ordered CdSe₀.₂₅Te₀.₇₅ in P4̄m2, No. 115, fixed Hg₄SeTe₃ cell by MACE-MPA-0 (machine-learned potential) → c44 17.72 GPa, ν_VRH 0.331, longitudinal wave speed c_L in a polycrystal 3.023 km/s, polycrystalline shear wave velocity 1.518 km/s, Debye temperature (elastic) 154.2 K
ordered Cd₀.₅Zn₀.₅S in P4̄m2, No. 115 by Stillinger-Weber (force field) → c44 31.94 GPa, ν_VRH 0.303, longitudinal wave speed c_L in a polycrystal 5.104 km/s, polycrystalline shear wave velocity 2.714 km/s, Debye temperature (elastic) 321.5 K
ZrScInC in P-6m2 by PET-OMat-S (machine-learned potential) → c44 44.95 GPa, ν_VRH 0.244, longitudinal wave speed c_L in a polycrystal 5.239 km/s, polycrystalline shear wave velocity 3.049 km/s, Debye temperature (elastic) 380.0 K
Pb₃SSe₂ in P3̄m1, No. 164 by MACE-MPA-0 (machine-learned potential) → c44 32.62 GPa, ν_VRH 0.287, longitudinal wave speed c_L in a polycrystal 3.127 km/s, polycrystalline shear wave velocity 1.708 km/s, Debye temperature (elastic) 184.1 K
Hg5S4Se in R3m by PET-MAD-S 1.6 (machine-learned potential) → c44 10.46 GPa
molybdenum monoarsenide in I4₁md, No. 109, fixed NbAs cell by PET-OMAD-S (machine-learned potential) → c44 62.52 GPa
tungsten by DFT-PBE → c44 143.4 GPa [lab value: C44 = 151 GPa (bcc, single crystal, 298 K)]
V₂WRe in Fm3̄m, No. 225 by DFT-PBEsol → c44 107.8 GPa, ν_VRH 0.310, longitudinal wave speed c_L in a polycrystal 5.660 km/s, polycrystalline shear wave velocity 2.968 km/s, Debye temperature (elastic) 411.8 K
WCrO₆ in P4/nmm, No. 129 by PET-MAD-S 1.6 (machine-learned potential) → c44 22.92 GPa, maximum phonon frequency at Γ (simulation cell) 1126 cm⁻¹, ν_VRH 0.184, longitudinal wave speed c_L in a polycrystal 4.934 km/s, polycrystalline shear wave velocity 3.070 km/s, Debye temperature (elastic) 417.4 K
bismuth telluride in R3̄m, No. 166 by SevenNet-l3i5+D3(BJ) (machine-learned potential) → c44 24.57 GPa, ν_VRH 0.304 [lab value: C44 = 25 GPa (Brillouin scattering near the c axis)]
ordered Cd₀.₅Hg₀.₅Te in P3m1, No. 156 by PET-OMAD-S (machine-learned potential) → c44 9.90 GPa, ν_VRH 0.366, longitudinal wave speed c_L in a polycrystal 2.832 km/s, polycrystalline shear wave velocity 1.301 km/s, Debye temperature (elastic) 134.2 K
indium nitride by DFT (LDA) (remark: doubtful) → c44 48.69 GPa, ν_VRH 0.330, calculated Vickers hardness (empirical relation) 8.360 GPa, longitudinal wave speed c_L in a polycrystal 5.581 km/s, polycrystalline shear wave velocity 2.811 km/s, Debye temperature (elastic) 378.3 K [lab value: Vickers hardness = 11.2 GPa, Debye temperature = 660 K (wurtzite, calorimetric, calorimetry); InN (P63mc): C44 = 55 GPa (film, grazing-incidence inelastic x-ray scattering)]
aluminum nitride by PET-MAD-S 1.6+D3(BJ) (machine-learned potential) → c44 118.8 GPa, ν_VRH 0.236, calculated Vickers hardness (empirical relation) 19.21 GPa, longitudinal wave speed c_L in a polycrystal 10.56 km/s, polycrystalline shear wave velocity 6.205 km/s, Debye temperature (elastic) 941.1 K [lab value: C44 = 118 GPa (hexagonal, single crystal, 298 K), Poisson's ratio = 0.26, Vickers hardness = 1200 kgf/mm², or 11.77 GPa (hexagonal), longitudinal speed of sound = 10.73 km/s (ceramic, sample density 3.254 g/cm3), transverse speed of sound = 6.27 km/s (ceramic, density 3.23 g/cm3), Debye temperature = 1150 K (wurtzite)]
Au₂BiInO₄ in P3̄m1, No. 164 by MACE-MPA-0 (machine-learned potential) → c44 21.29 GPa, ν_VRH 0.373, longitudinal wave speed c_L in a polycrystal 3.639 km/s, polycrystalline shear wave velocity 1.637 km/s, Debye temperature (elastic) 213.6 K
PtAg in P4/mmm, No. 123 by EAM (force field) → c44 69.07 GPa
Li4MoO4 in I4/m by PET-OMat-S (machine-learned potential) → c44 25.91 GPa, ν_VRH 0.302, longitudinal wave speed c_L in a polycrystal 6.050 km/s, polycrystalline shear wave velocity 3.223 km/s, Debye temperature (elastic) 487.6 K